DFT results

In the lab, bulk GaSe (P63/mmc) shows a smallest direct gap of 1.97 eV (powder, diffuse reflectance).
Q: What does GLLB-SC give for a sheet of beta-GaSe [P63/mmc] (3 layers)?
A: The theoretical minimum direct energy gap is 2.190 eV.

Experimentally, BP (F-43m) has a smallest direct gap of 4.25 eV (film, photo- and electroreflectance).
Task: estimate the PBE result for an isolated sheet of BP (boron phosphide) [No. 194] (4-layer stack).
Answer: theoretical minimum direct energy gap 0.208 eV

Task: estimate the PBE+D3 result for Ge3Si2C(100) surface [No. 44] (film 3.6 angstroms in thickness).
Answer: theoretical minimum direct energy gap 0.246 eV

Q: What does PBE0@PBE give for a film, in (110) orientation, of LiSi2N3 (around 9 Å in thickness, indices relative to the ordered structure's axes, outermost Li exchanged for Ag)?
A: The theoretical minimum direct energy gap is 4.937 eV.

Q: What does PBE give for the (010) surface of CdHgZn2S4 [Cm] (5.9 Å film)?
A: The theoretical minimum direct energy gap is 2.353 eV.

Q: What does PBEsol give for the (100) surface of SnSi2CGe2 [Imm2] (3.8 Å film)?
A: The theoretical minimum direct energy gap is 1.161 eV.

Experiment gives Al0.5In0.5N (alloy, wurtzite, P63mc) an optical gap of 2.56 eV (film, sputtered on sapphire, degenerate n-type 10^20-10^21 cm-3, Burstein-Moss shifted).
Task: estimate the GLLB-SC result for InAlN2 (indium aluminum nitride) [No. 156].
Answer: theoretical minimum direct energy gap 1.922 eV

Experimentally, HInO2 (Pmn21) has an optical gap of 3.7 eV (at an unstated temperature, by diffuse reflectance, on a powder).
Task: estimate the PBE0@PBE result for HInO2 [Pmn21].
Answer: theoretical minimum direct energy gap 4.210 eV

Q: What does HSE06@PBE give for antifluorite potassium selenide(111) surface (film 4.3 angstroms in thickness)?
A: The theoretical minimum direct energy gap is 2.893 eV.

Task: estimate the PBE+D3(BJ) result for CaMg2Sb2 (calcium magnesium antimonide) [No. 164].
Answer: theoretical minimum direct energy gap 1.393 eV

Experimentally, bulk SrSe (NaCl type, Fm-3m) has a smallest direct gap of 4.47 eV (single crystal, 2 K, direct gap at X point).
Q: What does HSE06@PBE give for rock salt strontium selenide(110) surface [No. 225] (film 6.6 angstroms in thickness)?
A: The theoretical minimum direct energy gap is 2.013 eV.

Q: What does HSE06 give for an isolated sheet of Bi2Sb2Se3Te3 [No. 12] (2-layer stack)?
A: The theoretical minimum direct energy gap is 0.673 eV.